r²SCAN predicts that CsCl-type TiRu (pressure: 3 GPa) has a V/N of 14.2 A^3/atom. In the lab, TiRu (Pm-3m) at ambient pressure shows a volume of 14.47 Å³/atom (diffraction). GFN1-xTB (tight binding) predicts that zinc-blende InP (space group F-43m) (-1% uniaxial strain along [111]) has a V/N of 26.5 A^3/atom. In experiments on unstrained InP (F-43m), the volume is 25.03 Å³/atom (diffraction). WC predicts that fluorite-type AuIn2 has a V/N of 23.3 A^3/atom. Experimentally, it has a volume of 22.91 Å³/atom (diffraction). revPBE predicts that fluorite-type silica has a V/N of 8.2 A^3/atom. When SiO2 (P3221) is measured, the volume is 12.56 Å³/atom (298 K, diffraction). PBEsol gives ordered Ga0.5In0.5N (space group P-4m2) a V/N of 13.3 A^3/atom. PBEsol predicts that ordered AlSb0.75As0.25 (space group P-43m) has a V/N of 27.6 A^3/atom. PBEsol predicts that MoAg (space group P4/nmm) has a V/N of 16.2 A^3/atom. PBEsol gives TaWNbRu (space group F-43m) a V/N of 15.8 A^3/atom. PBEsol gives W2CoNi (space group Pmmm) a V/N of 12.8 A^3/atom. PBEsol gives YAlN2 (space group P3m1) a V/N of 14.1 A^3/atom. PBEsol gives Mg3ZnO4 (space group Pm-3m) (-2% biaxial strain in the (001) plane) a V/N of 9.2 A^3/atom. PBEsol predicts that Ag3Al (space group Fm-3m) has a V/N of 16.3 A^3/atom.